Simulation summary

At the r2SCAN level, the (110) surface of α-CsCl (Pm-3m) (8.4 Å film) shows a nearest-neighbor distance averaged over all atoms of 3.555 angstrom, a distance between the top and bottom atomic planes of the slab of 5.782 angstrom and a minimum nearest-neighbour distance of 3.554 angstrom. According to PBE, shandite-type Co3Sn2S2 has a lattice constant a of 5.390 angstrom and a c-axis lattice parameter of 13.15 angstrom. Experiment gives Co3Sn2S2 (R-3m) a = 5.366, c = 13.173 Å (powder X-ray diffraction). According to r2SCAN, the neutral S vacancy (V_{S}) (site 1 of 2) in Cd3S2Se (P3m1, #156) (54-atom cell) has an average outward relaxation of the first-neighbor shell around the defect of -0.304 angstrom and a maximum atomic displacement in the host lattice of 0.823 angstrom. According to r2SCAN, the (100) ThCu2Ge2 surface (I4/mmm, #139) (8.3 Å film) has a calculated electronic band gap of 0.00 eV. According to PBEsol, the (11-20) ScAlCTe surface (R3m, #160) (11.4 Å film) has a surface energy σ of 0.66 J/m². At the PBEsol level, ordered Hf0.75Zr0.25N (C2/m, #12) shows a B0 of 282 GPa. At the PBE level, the (010) orthorhombic PtSi surface (7.2 Å film) shows a density of states within about 0.4 eV of the Fermi energy of 0.396 states/eV per atom. At the MACE-MPA-0 (machine-learned potential) level, Ti2SiGe (Pmn21) shows a softest optical mode frequency at q = 0 (negative if unstable) of 114.1 cm-1.